Computed values

AgAuSc [I4mm, no. 107] was studied in DFT-HSE06, where its elastic modulus C13 equals 74.96 GPa, its elastic modulus C33 equals 198.4 GPa, its elastic modulus C44 equals 57.41 GPa and its Poisson's ratio νH in the Hill approximation equals 0.304.
TaLaPb2O6 [R-3, no. 148] was studied in MACE-MPA-0 (machine-learned potential), where its GH equals 33.88 GPa, its Young's modulus (Voigt–Reuss–Hill average) equals 91.15 GPa, its elastic modulus C11 equals 136.2 GPa, its elastic modulus C12 equals 84.68 GPa, its elastic modulus C13 equals 67.58 GPa and its elastic modulus C33 equals 171.8 GPa.
perovskite TiCdO3 [Pnma, no. 62] was studied in optB88-vdW, where its hole effective mass (harmonic mean over directions) equals 5.186 m₀.
As measured, unstrained Bi3AgS5 (C2/m) has a band gap of 0.6 eV (polycrystal, 295 K, diffuse reflectance absorption edge). Within DFT-HSE06, pavonite (Bi3AgS5) ((100) in-plane biaxial strain of +3%) is found to have a computed bandgap of 1.04 eV.
Within DFT-r2SCAN, Ni2ZrGe [P63/mmc, no. 194] ((0001) in-plane biaxial strain of +0.8%) is found to have a volume of 14.4 Å3/atom.
Within DFT-PBEsol, Co2IrW [Cmcm, no. 63] is found to have a near-Fermi-level density of states (DOS, window half-width ≈ 0.2 eV) of 0.792 states/eV per atom, a spin polarization P close to the Fermi level of 0.97 % and a largest on-site spin moment of 0.284 μ_B.
Ag2ScNaCl6 [R3, no. 146] (at 3 GPa) was studied in DFT-PBEsol (remark: doubtful), where its electron effective mass equals 2.51 m₀.
Within DFT-r2SCAN, NiPtZr2Si4 [Pm, no. 6] is found to have a unit cell dimension a of 6.037 Å, a lattice parameter b of 3.057 Å, a lattice parameter c of 6.881 Å, a crystal density of 7.173 g cm⁻³ and an average nearest-neighbor distance ⟨dNN⟩ of 2.496 Å.
TiPdNiAl [P-6m2] (on the lattice of HfPdNiAl) was studied in DFT-r2SCAN, where its near-Fermi-level density of states (DOS, window half-width ≈ 0.2 eV) equals 0.719 states/eV per atom.
ScSe3 [Cmcm, no. 63] (-2.4% [010] uniaxial strain) was studied in rev-vdW-DF2, where its volume equals 20.8 Å3/atom.
LiMnIrO6 [P-31m] was studied in DFT-PBEsol, where its spin polarization P close to the Fermi level equals 32.97 %, its largest on-site spin moment equals 1.835 μ_B and its total-energy difference E − E(ordered P312) equals 52.53 meV atom⁻¹.
Within DFT-HSE06, Ni14CoMn [Amm2, no. 38] (-3.6% [010] uniaxial strain) is found to have a near-Fermi-level density of states (DOS, window half-width ≈ 0.4 eV) of 0.299 states/eV per atom, a spin polarization P close to the Fermi level of -26.16 % and a largest on-site spin moment of 3.793 μ_B.
hexagonal CaH2 (initial space group P63/mmc) was studied in B3PW91, where its onset of the high-absorption region (α ≥ 10/μm) equals 3.944 eV, its reflectance R at λ = 589 nm equals 13.13 %, its refractive index n (λ = 589 nm) equals 2.136, its Im(ñ) at 589 nm equals 0.000, its refractive index n (λ = 193 nm) equals 2.628 and its Im(ñ) at 193 nm equals 1.800.
Within SCAN, CdSnSeTe [P3m1] (remark: doubtful: it includes the strain energy of another functional's geometry) is found to have a formation energy from the elements of -0.29 eV atom⁻¹.
CdSnZnSe3 [P3m1] was studied in PET-OMat-S (machine-learned potential) (remark: without LO-TO splitting), where its highest phonon wavenumber at q = 0 (without LO–TO splitting) equals 162 cm^-1.
Within SCAN+rVV10, BiAgPd3Ni3 [Amm2, no. 38] (spin polarisation off) is found to have a near-Fermi-level density of states (DOS, window half-width ≈ 0.4 eV) of 1.115 states/eV per atom.
Within PET-MAD-S 1.6 (machine-learned potential), WCaF6 [Fm-3m, no. 225] is found to have a volume of 18.9 Å3/atom.
Within DFT-r2SCAN, layered perovskite Ti2Ca3O7 (ε_biax = +1.5% in the (001) plane, all other strains zero) is found to have an average nearest-neighbor distance ⟨dNN⟩ of 2.052 Å, a shortest O–X distance (X in the first shell) of 1.932 Å and a distance from oxygen to the furthest atom in its first coordination sphere of 2.022 Å.
Within TM, AuSb3O6 [P2/m, no. 10] (remark: doubtful: the gap is so narrow that the bands may be inverted) is found to have an electron effective mass of 0.84 m₀.
Within DFT-PBEsol, Co4Ag3 [R-3m] is found to have a near-Fermi-level density of states (DOS, window half-width ≈ 0.2 eV) of 0.631 states/eV per atom, a spin polarization P close to the Fermi level of -52.75 % and a largest on-site spin moment of 1.747 μ_B.
U2Co2Ga [P4/mbm] was studied in DFT-HSE06 (remark: doubtful: it includes the strain energy of another functional's geometry), where its formation energy from the elements equals -0.02 eV atom⁻¹.
Within PET-OMAD-S (machine-learned potential), Sc6PtTe2 [P-62m] is found to have a lowest q = 0 optical phonon frequency ν_opt (minus sign if imaginary) of 71.46 cm^-1.
Within vdW-DF-cx, K2CsF3 [P-3m1, no. 164] is found to have a bulk modulus of 29 GPa.
MnScGe [Pnma, no. 62] was studied in HISS (remark: not the ground state), where its computed bandgap equals 0.00 eV.